Within r2SCAN, CuZn4PS3 (P3m1) is found to have a net spin moment of 0.00 μB/atom.
AgSnP2Se6 (C2) was studied in r2SCAN, from the optical spectrum, where its conduction-electron plasma energy equals 1.73 eV.
Within r2SCAN+rVV10, rucklidgeite (PbBi2Te4) (R-3m) is found to have a static ε_r of 88.9.
Ir2FeAl (P4/mmm) was studied in r2SCAN, where its heat of formation equals -0.63 eV per atom.
Within r2SCAN, Si3P2 (C2/m) is found to have a heat of formation of -0.08 eV per atom.
BPO4 (Cm) was studied in HSE06, where its mean atomic volume equals 11.4 A^3/atom. In experiments on BPO4 (P3121), the volume is 9.48 Å³/atom (diffraction).
Within r2SCAN, of the electrons alone, at long wavelengths, Pb3ZrO6 (R3) is found to have a real part of the refractive index of 2.438 and a Δn of 0.076.
Within PBEsol, Ti2TaRu (Fm-3m) is found to have a resistivity ρ at 300 K of 22.3 μΩ-cm.